Simulation summary

Sc6CoRu5 (No. 71) was studied in r2SCAN, where its magnetic moment equals 0.00 Bohr magnetons per atom. Within r²SCAN+U, with independent particles, Bi5Fe2O12 (No. 12) is found to have an optical constant k of the film at 365 nm of 0.57 and a film refractive index at 365 nm of 2.53. pyrite-type magnesium ditelluride was studied in r²SCAN+rVV10, where its r2SCAN-BTE κ_l ∥ a at 300 K equals 4.39 W m-1 K-1, its lattice contribution to the thermal conductivity along b at 300 K (Boltzmann transport, r2SCAN meta-GGA) equals 4.39 W m-1 K-1, its lattice thermal conductivity along the c axis at 300 K (BTE, r2SCAN) equals 4.39 W m-1 K-1, its MFP below which phonons contribute 50% of κ_lat at 300 K (r²SCAN, BTE) equals 32.3 nm, its average lattice thermal conductivity κ_L at 300 K without isotope scattering (Boltzmann transport equation, r2SCAN) equals 4.89 W m-1 K-1 and its 4-phonon to total scattering rate ratio for heat-carrying modes (phonon BTE, r2SCAN, 300 K) equals 21.5 %. wurtzite MgSe (P63mc) was studied in r²SCAN+rVV10, where its E_f equals -1.46 eV/atom. When MgSe (Fm-3m) is measured, the formation enthalpy is -293 kJ/mol (powder, tabulated experimental enthalpy). Within r2SCAN, FeCo2Ni8 (No. 12) is found to have a largest atom-resolved magnetic moment of 3.10 μB, a net magnetization of 1.23 T, a modulus of the electron spin polarization P(E_F) of 65 % and an E(lowest non-FM order) − E(FM) of 60 meV per magnetic atom. yttrium oxyorthogermanate (No. 15) was studied in HSE06, where its κ_L along a at 300 K (HSE06, BTE) equals 3.45 W m-1 K-1, its HSE06-BTE κ_l ∥ b at 300 K equals 3.28 W m-1 K-1, its lattice thermal cond. κ_latt ∥ c (T = 300 K, HSE06, Boltzmann eq.) equals 2.83 W m-1 K-1, its Λ_50 at 300 K (phonon BTE, HSE06) equals 25.9 nm, its isotropic average of κ_l at 300 K in the absence of isotopic disorder (HSE06 Boltzmann transport calculation) equals 3.15 W m-1 K-1 and its four-phonon scattering rate normalized to the total rate for heat-carrying phonons at 300 K (BTE at the HSE06 level) equals 12.0 %. BeCdGe2As4 (No. 82) (temperature: 300, grain: 20, mass of: Be, mass: 72.6) was studied in Boltzmann equation in r²SCAN, with Be's mass set to 72.6, where its coherence fraction κ_C/(κ_P + κ_C) at 300 K from r2SCAN BTE calculations with one element's mass modified equals 0.85 %, its four-phonon scattering fraction for heat-carrying modes at 300 K from the Boltzmann transport equation with r2SCAN and an altered atomic mass for one element equals 7.1 %, its Λ_50 at 300 K (phonon BTE, r2SCAN, mass of one element changed) equals 169.6 nm, its a-axis lattice thermal conductivity κ_lat at 300 K with mass substitution on one element (r2SCAN, phonon BTE) equals 11.65 W m-1 K-1, its b-axis lattice thermal conductivity at 300 K (BTE, r2SCAN) with the atomic mass of one element changed equals 11.65 W m-1 K-1 and its lattice thermal conductivity along the c axis at 300 K (BTE, r2SCAN, one element's mass modified) equals 10.80 W m-1 K-1. Within HSE06, Ca3PbS4 (No. 47) is found to have a computed E_g (direct) of 2.82 eV.